First-principles data

compound  space group  case  method  atomic volume [Å³/atom]  measured
Sc4GaN5  Immm  -  PET-OMAD-S (machine-learned potential)  10.8  -
Cs3TeH  Pm-3m  -  PET-OMat-S+D3(BJ) (machine-learned potential)  40.1  -
alpha-SrAl2O4  -  -  MACE-MPA-0 (machine-learned potential)  14.3  volume 13.71 Å³/atom (diffraction)
Ca2Co2BSi  Immm  -3% biaxial strain in the (100) plane  PET-OMAD-S (machine-learned potential)  16.8  -
intermetallic LaZrCo2  P4/mmm  -  PBEsol  17.6  -
CsRbNaP (cesium rubidium sodium phosphide)  P63mc  -  LDA  32.7  -
HfTiNi6  P-6m2  -  AM05  11.8  -
Hf3ZrCN3  Pm-3m  +0.8% biaxial strain in the (110) plane  r²SCAN  12.1  -
InGa2SbN4  R3m  -  r²SCAN  13.9  -
intermetallic TiRh2  Cmmm  +1% biaxial strain in the (001) plane  PBEsol  14.1  -
zircon-type LuPO4  -  -1.5% uniaxial strain along [001]  PET-OMat-S (machine-learned potential)  11.5  unstrained LuPO4 (I41/amd): volume 11.40 Å³/atom (diffraction)
FrRbAg2Te2 (francium rubidium silver telluride)  P-3m1  -  PET-MAD-S 1.6 (machine-learned potential)  37.0  -
intermetallic VMnIn  I4mm  -  SCAN+rVV10  14.4  -
ReB2-type RuB2  -  +1% uniaxial strain along [0001]  PBEsol  8.8  unstrained RuB2 (Pmmn): volume 8.97 Å³/atom (diffraction)
HfPtSi (hafnium platinum silicide)  F-43m  at 2.5 GPa  r²SCAN  18.3  HfPtSi (Pnma) at ambient pressure: volume 15.91 Å³/atom (diffraction)
hexagonal WSi2  -  -  r²SCAN  13.3  WSi2 (I4/mmm): volume 13.48 Å³/atom (diffraction)
RbLaSnBr6 (rubidium lanthanum tin bromide)  P312  -  MACE-MPA-0 (machine-learned potential)  44.8  -
B4PAsSb2  Amm2  +1.5% biaxial strain in the (010) plane  PET-MAD-S 1.6+D3(BJ) (machine-learned potential)  15.4  -
Ag4Cu4Bi3Sb (silver copper bismuth antimonide)  P-43m  -  HSE06  20.9  -
A-type Y2O3  P-3m1  +0.75% uniaxial strain along [1-100]  r²SCAN  13.6  unstrained Y2O3 (Ia-3): volume 14.87 Å³/atom (diffraction)
WTi2C2Si  P63/mmc  -  PET-OMat-S (machine-learned potential)  12.1  -
ordered In0.25Ga0.25Al0.5P  Cm  -1.5% biaxial strain in the (001) plane  PBEsol  21.1  -
Hf3PtS3Se5  P3m1  -  r²SCAN+rVV10  23.2  -
Zr2TiS3H3Cl3  Cm  -  r²SCAN+D3(BJ)-ATM  16.3  -
intermetallic Ta2WTi3  Amm2  -  PET-MAD-S 1.6 (machine-learned potential)  17.3  -
intermetallic LaScPt2Zn  I-4m2  +3% biaxial strain in the (001) plane  rMS-RPBEl  21.5  -
Cd2SnGeP4  I-4  +1.2% biaxial strain in the (100) plane  OFR2  23.9  -
Ga2CO  P-4m2  -  PET-OMat-S (machine-learned potential)  12.5  -
ordered Mg0.4Zn0.6S0.8Te0.2  R3m  -1.5% biaxial strain in the (0001) plane  PBEsol  21.8  -
Ba8P4SO  C2/m  -  SG4  33.2  -
K3NaC4N4  Fmm2  -  r²SCAN  20.8  -
intermetallic MgTiZnGa  Pmmm  -  rVV10  16.5  -